Mg2CuBS4 in I-4; r2SCAN meta-GGA; calculated band-gap energy: 2.44 eV
AuGd3O6 in P-1; r2SCAN meta-GGA; E_form: -2.90 eV per atom
SnSb2Te4 in R-3m; vdW-DF3-opt2; total magnetic moment per atom: 0.00 μB per atom
Y2Hf2O5Se2 in I4/mmm; r²SCAN+rVV10; volume: 17.1 Å^3/atom
InAsTe3 (001) in P2_1/m; the study of adsorption in HSE06 (starting from r²SCAN+rVV10's structures); ΔE_ads(CO) at the HSE06 level: 0.00 eV
ZnCo4 (310) in I4/m; RPBE; H adsorption energy (RPBE): -0.43 eV; energy of adsorption of OH (GGA-RPBE): -0.27 eV; RPBE-calculated ΔE_ads(H) − ΔE_ads(OH): -0.16 eV
TiSb2 in I4/mcm; r²SCAN+rVV10; K0: 98 GPa; vs measured: bulk modulus = 91 GPa (CuAl2-type, resonant ultrasound spectroscopy)
GeNbTe6 in C2/m; r²SCAN+D4; E_form: -0.23 eV per atom
Sc2GeS4 in Pnma; r2SCAN meta-GGA; E_form: -1.58 eV per atom
K3AuSi4 in Pmmn, (010) surface; RPBE (remark: relaxed again to a volume 9% larger than its try's); H adsorption energy (RPBE): 0.63 eV
PtGeS in Pca2_1; r2SCAN meta-GGA; E_form: -0.68 eV per atom
CoNa2GeO4 in Pc; r²SCAN+U; K0: 77 GPa
Al3CdSr in I4mm; r2SCAN meta-GGA; signed spin polarisation of the current (majority +, minority −): 0.00 %; ωp,min over all directions: 1.97 eV; largest principal value of the plasma frequency tensor: 5.17 eV; ρλ figure of merit: 25.1 10⁻¹⁶ Ω m²; best-axis ρλ product: 18.2 10⁻¹⁶ Ω m²; ρλ along the worst axis: 102.7 10⁻¹⁶ Ω m²
ZrNb2Te6 in P-31m; rev-vdW-DF2; E_form: -0.56 eV per atom
Ti2Fe3Li5O10 in P-1; r²SCAN+U; theoretical density: 4.10 g/cc; energy relative to competing phases: 35 meV/atom
TaNiAl in F-43m; r2SCAN meta-GGA; total magnetic moment per atom: 0.00 μB per atom
Zr3CoGe2 in Pnma; r2SCAN meta-GGA; theoretical density: 7.21 g/cc; energy relative to competing phases: 29 meV/atom; cohesive energy per atom: 5.66 eV per atom; Fermi-level density of states: 0.53 per eV per atom
Ga3Co4Ge (110) in P4/mmm; r2SCAN meta-GGA; surface energy γ: 1.37 J/m²
KBa2I5 in P21/c; r²SCAN+U ΔSCF, scaled to measurement; estimated lowest 4f→5d absorption energy of Ce³⁺: 3.24 eV
Cu3O2 in R-3m; r2SCAN meta-GGA; volume: 12.6 Å^3/atom
Sr2NiTaO6 in I4/m, (103) surface; r2SCAN meta-GGA; surface energy γ: 1.21 J/m²
CSe2 in Cmce, no spin; r²SCAN+rVV10; E_form: 0.70 eV per atom
PdSm2O4 in Cmce; r2SCAN meta-GGA; lowest antisite pair formation energy: 1.69 eV
PtZn23Cd8Te32 in P-42m; r²SCAN+rVV10; maximum local magnetic moment: 0.62 μB; μ0M: 0.00 T; lowest energy among non-FM spin configurations, referenced to FM: -12 meV per magnetic atom
β-TaON in P21/c; r²SCAN, with the LDA for the positron; bulk positron lifetime: 142 ps
AgHg2GaS4 in I-42m; DD-r²SCANH with spin-orbit coupling; excess of the smallest direct bandgap over the fundamental bandgap at the DD-r2SCANH level: 0.01 eV
ZrGa2-type Al2Ti (131); r2SCAN meta-GGA (remark: on (131), next to Ti); kinetic barrier to dissociation of surface-bound H2O with the r2SCAN meta-GGA: 0.44 eV; TS energy for H2O bond scission calculated with the r2SCAN meta-GGA: -0.267 eV
alpha-Ta3Ge, Be interstitial; r2SCAN meta-GGA (remark: for that concentration alone); binding energy of a single interstitial Be atom: -1.34 eV
ZnZr6N4 in Cmcm; revTPSS; total magnetic moment per atom: 0.00 μB per atom
CsBaI3 in Cmcm; r²SCAN+rVV10; rigidity modulus: 5 GPa; elastic modulus (E): 13 GPa
Pb3P2O8 (001) in C2/c; r2SCAN meta-GGA (remark: a learned potential puts a cut that couldn't be used 0.11 J/m² lower); ionization potential (semilocal DFT): 8.45 eV; electron affinity at the semilocal level: 4.27 eV
Gd3AlO6 in Cmc21; r2SCAN meta-GGA; rigidity modulus: 65 GPa; elastic modulus (E): 170 GPa